Compound; Symmetry; Functional; Remark; Average volume per atom [A^3/atom]; measured
Pb2STe; P4/mmm, no. 123; DFT-r2SCAN; -; 31.1; -
ZnCd3Se2STe; Pm, no. 6; DFT-PBE; -; 28.6; -
MgZnAl4O8 (magnesium zinc aluminum oxide); F-43m, no. 216; DFT-PBEsol; -; 9.5; -
Hf3MoN2; C2; PET-OMAD-S (machine-learned potential); -; 14.3; -
Cd4ZnHgTe6 (cadmium zinc mercury telluride); Pm, no. 6; PET-OMAD-S (machine-learned potential); -; 33.2; -
strontium dihydride; Fm-3m, no. 225; PET-MAD-S 1.6 (machine-learned potential); -; 16.5; SrH2 (Pnma): volume 14.93 Å³/atom (293 K, diffraction)
MgPbO2 (magnesium lead oxide); P4/nmm, no. 129; DFT-PBEsol; -; 18.0; -
MgZn5O6; P31m; SevenNet-0 (machine-learned potential); -; 12.4; -
B20 cobalt monogermanide; -; DFT-PBE; -; 12.4; -
Al2SnO5; Cmcm; DFT-PBEsol; -; 11.0; -
GaAl2N3; Cmc21; PET-OMAD-S+D3(BJ) (machine-learned potential); -; 10.6; -
Y2Sc3InAl2N8; Pm, no. 6; DFT-PBEsol; -; 11.4; -
YSc2Al2N5 (yttrium scandium aluminum nitride); Immm, no. 71; PET-MAD-S 1.6 (machine-learned potential); -; 11.0; -
CoNiB (cobalt nickel boride); Ima2, no. 46; DFT-PBEsol; -; 8.4; -
Mg4CdO5; Immm; SevenNet-0 (machine-learned potential); -; 10.5; -
HgZnSe2 (mercury zinc selenide); P6_3mc, no. 186; Stillinger-Weber (force field); -; 25.3; -
Ni2SeTe; R3m, no. 160; PBE+D3(BJ); -; 18.6; -
Hf4C3N; Pm-3m; PET-OMAD-S (machine-learned potential); -; 12.0; -
lanthanum orthoniobate; I4_1/a, no. 88; DFT-PBE; -; 14.4; LaNbO4 (C2/c): volume 13.95 Å³/atom (diffraction)
HfIr3Co3As4 (hafnium iridium cobalt arsenide); Amm2, no. 38; DFT-PBE; -; 14.5; -
Pd4Se5S3; R3; DFT-PBE; -; 19.5; -
WHfS4 (tungsten hafnium sulfide); Imma, no. 74; DFT-r2SCAN; -; 20.3; -
Cd5HgS6 (cadmium mercury sulfide); Pm, no. 6; MACE-MPA-0+D3(BJ) (machine-learned potential); -; 25.5; -
CoAg2Cu intermetallic; Ama2, no. 40; SevenNet-l3i5 (machine-learned potential); -; 14.9; -
YAuSn intermetallic; P6_3mc, no. 186; DFT-PBE; -; 23.9; volume 22.87 Å³/atom (diffraction)
Al3GaTe2SeS; P3m1, no. 156; PBE+D3(BJ); -; 26.5; -
hexagonal diplatinum silicide; -; DFT-PBEsol; -; 14.4; Pt2Si (I4/mmm): volume 15.49 Å³/atom (diffraction)
TiTaAl4 intermetallic; Amm2, no. 38; PET-OMAD-S (machine-learned potential); -; 15.6; -
CuAu-ordered AlGaN2; -; DFT-PBEsol; -; 10.9; -
GaAlS3 (gallium aluminum sulfide); Cm, no. 8; DFT-PBEsol; -; 18.9; -
Ta2VNbO10 (tantalum vanadium niobium oxide); Amm2, no. 38; DFT-PBE; -; 16.7; -
orthorhombic indium(II) sulfide; -; rSCAN; doubtful: it relaxed to a cell whose proportions differ from the given one's by over 8%; 24.8; volume 23.29 Å³/atom (diffraction)